First-principles data

## monoclinic GeNi2Pt2Si3 [Pm], -0.8% uniaxial strain along [010]
PBE results
volume: 14.3 Å³ per atom

## PtS2Se2W, two-dimensional (2D) nanosheet
PBEsol results
DOS within ~0.2 eV of E_F: 0.493 states/eV per atom

## ZrO2 [P42/nmc], -2.4% biaxial strain in the (110) plane
rigid-ion Morse (force field) results
remark: doubtful
volume: 10.6 Å³ per atom
experiment: unstrained ZrO2 (P42/nmc): volume 11.13 Å³/atom (diffraction)

## YZr3 [Pm-3m]
PBE results
E_f: 0.13 eV/atom

## tetragonal CoMnPrSi2 [I-4m2]
PBEsol results
E_f: -0.64 eV/atom

## orthorhombic MgO2Zn [Pmc2_1], +1.6% uniaxial strain along [100]
r2SCAN results
volume: 11.9 Å³ per atom

## tetragonal Cl2Mg4NSb [I-4m2]
AM05 results
volume: 19.9 Å³ per atom

## 8H-carborundum, -3% uniaxial strain along [0001]
r2SCAN+D3(BJ) results
volume: 10.0 Å³ per atom
experiment: unstrained SiC (8-layer polytype, P63mc): volume 10.34 Å³/atom (diffraction)

## trigonal C2HfSi [P3m1]
MACE-MPA-0+D3(BJ) (machine-learned potential) results
volume: 13.0 Å³ per atom

## rhombohedral indium gallium zinc oxide [R3m], -0.75% biaxial strain in the (0001) plane
PBE results
calculated min. direct gap: 1.117 eV
experiment: unstrained InGaZnO4 (R-3m): band gap 3.5 eV (single crystal)

## AgAuSc2O4 [P-6m2], on the lattice of AgAuIn2O4
PBEsol results
calculated min. direct gap: 2.102 eV

## trigonal Cu4Ga3InO8 [P-3m1]
r2SCAN results
electron band mass: 0.56 m_0